| Formula | Space group | Case | expt. | Theory | Magnetization M [μ_B/atom] |
|---|---|---|---|---|---|
| CrAlS3 | Cmc21, orthorhombic | using the CrAlSe3 cell parameters | - | HSE06 | 0.60 |
| FeNi4 | Immm, orthorhombic | - | FeNi4 (fcc, Fm-3m): saturation moment per atom = 1 μB (0 K) | r2SCAN+SOC | 1.14 |
| Mg8Sr3Er | P-4m2, tetragonal | - | - | r2SCAN+SOC | 0.23 |
| IrNi | P4/mmm | on the lattice of IrRh | - | r2SCAN+rVV10 | 0.88 |
| A15 V3Al | - | +0.75% uniaxial strain parallel to [110] | - | PBEsol | 0.00 |
| EuNiGe3 | I4mm, tetragonal | - | saturation moment per atom = 1.4 μB (BaNiSn3-type tetragonal, single crystal, in a saturating field, 1.8 K, single-crystal magnetisation) | N12 | 1.36 |
| NbCr2 | Fd-3m, cubic | using the VCr2 cell parameters | - | r2SCAN | 0.00 |
| YFe2GeSi | I4mm, tetragonal | +1.5% biaxial (001) strain at constant perpendicular cell length | - | PBEsol | 0.00 |